{"compound": "VTiSi", "space_group": "F-43m, cubic", "method": "GGA-PBEsol", "volume [Å³/atom]": 17.4}
{"compound": "BaPS3", "space_group": "P21/c", "method": "GGA-PBEsol", "volume [Å³/atom]": 25.0, "observed": "volume 25.44 Å³/atom (diffraction)"}
{"compound": "Co", "space_group": "Im-3m", "method": "GGA-PBEsol", "volume [Å³/atom]": 10.7, "observed": "Co (Fm-3m): volume 11.13 Å³/atom (diffraction)"}
{"compound": "silicon carbide", "space_group": "Pmma, orthorhombic", "method": "GGA-PBE", "volume [Å³/atom]": 10.8, "observed": "SiC (51-layer polytype, R3m): volume 10.34 Å³/atom (diffraction)"}